{"formula": "Au2ICl3", "sg": "Cc", "xc": "r2SCAN", "net magnetic moment μ [Bohr magnetons per atom]": 0.00}
{"formula": "PaOF3", "sg": "P2/m", "xc": "r2SCAN+rVV10", "calculated density [g/cm^3]": 4.70, "decomposition energy ΔE_d (compound minus competing phases) [meV atom⁻¹]": 51, "atomisation energy per atom [eV per atom]": 6.41}
{"formula": "orthorhombic PdS2", "xc": "r2SCAN+rVV10, at 300 K with vibrations", "equilibrium volume at 300 K (r2SCAN + phonons) [Å³ per atom]": 19.11, "observed": "volume = 18.99 Å³/atom (diffraction)"}
{"formula": "MnTa2O5F2", "sg": "I-4m2", "xc": "r2SCAN+U", "calculated density [g/cm^3]": 6.35}
{"formula": "Li2SiF6", "sg": "P312", "xc": "r2SCAN0", "volume per atom [Å³ per atom]": 9.5}
{"formula": "LiRu2Si2", "sg": "I4/mmm", "xc": "PBE", "ΔE_f [eV per atom]": -0.39}
{"formula": "Rb3CuS2", "sg": "R-3c", "xc": "r2SCAN+rVV10", "calculated density [g/cm^3]": 3.17, "decomposition energy ΔE_d (compound minus competing phases) [meV atom⁻¹]": -21, "atomisation energy per atom [eV per atom]": 3.19}
{"formula": "P", "sg": "I4/mmm", "xc": "r2SCAN+rVV10", "net magnetic moment μ [Bohr magnetons per atom]": 0.00}
{"formula": "Li4GeO4", "sg": "Cmcm", "xc": "an optimally tuned hybrid (PBE-based, with a spin-orbit correction)", "excess of the minimum direct energy gap over E_g as predicted by the optimally tuned hybrid [eV]": 0.00}
{"formula": "Mg3Ni2O6", "sg": "C2", "xc": "r2SCAN", "maximum altermagnetic spin splitting [eV]": 0.33, "average altermagnetic (AM) splitting of opposite-spin bands [eV]": 0.070, "altermagnetic (AM) stabilisation energy ΔE = min(E_non-AM) − min(E_AM) [meV per magnetic atom]": 2.3}
{"formula": "P2SeS", "sg": "Ama2", "xc": "r2SCAN+D4", "volume per atom [Å³ per atom]": 33.1}
{"formula": "BiIrSe", "sg": "R3", "xc": "a Pourbaix diagram (r2SCAN+rVV10, with tabulated energies of ions and oxides)", "maximum fraction of atoms other than O and H dissolved or released as gas at pH 7 between −0.7 and 0.7 V [%]": 33, "Pilling–Bedworth ratio for the O-containing solids formed at the material's least stable point from −0.7 to 0.7 V at pH 7": 0.0, "maximum Pourbaix decomposition energy at pH 7 from −0.7 to 0.7 V [eV per atom]": 0.40}